First-principles data

With GLLB-SC, we obtain for MgScAlTe4 (I-4) (under uniaxial strain of +0.5% in the [110] direction) a theoretical bandgap energy of 2.66 eV. With r2SCAN+rVV10, we obtain for Ir2PtNiSi4 (Amm2) a theoretical bandgap energy of 0.00 eV. With PET-OMat-S+D3(BJ) (machine-learned potential), we obtain for ZrSiS (P4/nmm) (-1% biaxial strain in the (110) plane) (remark: without LO-TO splitting) a highest optical phonon frequency at Γ of 373 cm-1. As measured, unstrained ZrSiS (tetragonal PbFCl-type, P4/nmm) has a highest zone-centre phonon of 347 cm⁻¹ (single crystal, 300 K, Raman spectroscopy). Calculations on KMg4Sb3 (R-3m) with GGA-PBEsol yield a volume of 30.0 Å³ per atom. Calculations on BaTa4O6 (P4/mmm) with r²SCAN yield a volumetric mass density of 11.06 g/cm³, a mean nearest-neighbor separation of 2.166 Å, an a of 4.188 Å, a c of 8.192 Å and a Ta-site bond distance averaged over the first neighbor shell of 2.102 Å. With DFT-LDA, we obtain for Ag2CdSiSSe3 (Cm) (remark: doubtful: it includes the strain energy of another functional's geometry) a ΔEf of -0.30 eV/atom. Calculations on RuNiAl2 (P4/mmm) with optB86b-vdW yield a near-Fermi-level density of states (DOS, window half-width ≈ 0.2 eV) of 0.358 states/eV per atom and an average band velocity magnitude at EF of 5.269 10⁵ m/s. Calculations on FeCo4In5 (P4/mmm) (-0.8% uniaxial strain along [110]) with GGA-PBEsol yield a volume of 14.7 Å³ per atom. With HSE, we obtain for HfCo5 (Cmmm) a theoretical bandgap energy of 0.00 eV. With HSEsol, we obtain for tetragonal strontium nickel tungstate (+2% [001] uniaxial strain, lateral dimensions fixed) a theoretical bandgap energy of 3.83 eV. Experimentally, unstrained Sr2NiWO6 (I4/m) has a band gap of 3.3 eV (powder, UV-vis diffuse reflectance). Calculations on Hf4CrCN4 (I4mm) with GGA-PBEsol yield a near-Fermi-level density of states (DOS, window half-width ≈ 0.2 eV) of 0.286 states/eV per atom, an electron spin polarization in an energy window around EF of 9.35 % and a maximum atom-resolved spin moment of 2.652 Bohr magnetons. Calculations on Ge2C3 (R3m) (pressure: 2 GPa) with r²SCAN yield an a of 2.887 Å, a c of 46.13 Å, a volumetric mass density of 5.424 g/cm³, a mean nearest-neighbor separation of 1.782 Å and a Ge-site bond distance averaged over the first neighbor shell of 1.910 Å. Calculations on NiPtO3 (R-3) with r²SCAN yield a maximum atom-resolved spin moment of 1.608 Bohr magnetons. Calculations on LiLuTe2 (R-3m) with HSE yield an a of 4.273 Å, a c of 21.05 Å, a volumetric mass density of 6.544 g/cm³ and a mean nearest-neighbor separation of 3.025 Å. With GGA-PBEsol, we obtain for Au3Cu (Pm-3m) (+1% (110) biaxial strain) a strain energy per atom of 1.223 meV per atom and a mean in-plane stress σ∥ (positive = tensile) of 1.735 GPa. Calculations on Pb4SnSe2Te3 (I4mm) with r²SCAN yield a volume of 32.5 Å³ per atom. With PBEsol+DMFT, we obtain for Ni3HgAlGa (Pmmm) a largest local d moment surviving at long times in the paramagnet of 0.061 Bohr magnetons, a maximum instantaneous local moment of a d shell of 0.949 Bohr magnetons and a quasi-particle mass in units of the bare band mass of 1.236. With GGA-PBEsol, we obtain for Co6PtNi (C2/m) an a of 7.891 Å, a b-axis lattice constant of 3.545 Å, a c of 7.097 Å, a volumetric mass density of 11.37 g/cm³, a mean nearest-neighbor separation of 2.428 Å and a conventional-cell β of 116.6 °. With MN15, we obtain for Ge4SPoTe2 (Fmm2) (remark: doubtful) a theoretical bandgap energy of 1.79 eV. Calculations on Sc4Co2NiZn (R-3m) with HSE03 yield a theoretical bandgap energy of 0.00 eV. With rVV10, we obtain for C12H16HgN2S8 (C2/m) a ΔEf of -0.04 eV/atom. With MACE-MPA-0 (machine-learned potential), we obtain for CoAl2Ge2 (C2/m) (remark: without LO-TO splitting) a highest optical phonon frequency at Γ of 308 cm-1. Calculations on In2Ga2BAs5 (R3m) (-4.5% (0001) biaxial strain) with GGA-PBEsol yield a near-Fermi-level density of states (DOS, window half-width ≈ 0.2 eV) of 0.100 states/eV per atom, a strain energy per atom of 42.63 meV per atom and a mean in-plane stress σ∥ (positive = tensile) of -6.857 GPa. With LDA+U, we obtain for TlFeCl6 (R-3) (120° spiral magnetic order) a magnetic moment of 0.00 μB/atom. With DFT-LDA, we obtain for Mg2Sc2Au (I4/mmm) a volume of 20.2 Å³ per atom. With BEEF-vdW, we obtain for NbMoCo10 (R-3) a magnetic moment of 0.95 μB/atom. Calculations on Sc2Ga4AlInO12 (C2) (+2% [100] uniaxial strain, lateral dimensions fixed) with r²SCAN yield a strain energy per atom of 3.153 meV per atom and a σ_uniaxial (tensile > 0) of 4.800 GPa. With PET-OMAD-S (machine-learned potential), we obtain for Hg2Zn5S7 (R3m) a frequency of the lowest Γ-point optical mode (negative values denote imaginary frequencies) of 18.82 cm-1. Calculations on ordered Mg0.5Zn0.5O (P3m1) with GGA-PBEsol yield a volume of 11.9 Å³ per atom. With optB88-vdW, we obtain for VZr2NbO8 (Cmm2) (remark: doubtful: it includes the strain energy of another functional's geometry) a ΔEf of -3.24 eV/atom. Calculations on rubidium calcium trichloride (P4/mbm) with HSE yield a ΔEf of -2.39 eV/atom. With r²SCAN, we obtain for SnHg2STe2 (C2/m) (keeping the SnPb2STe2 lattice) a mean nearest-neighbor separation of 2.862 Å and a ⟨d⟩ from the Hg site to its 6 NNs of 3.157 Å.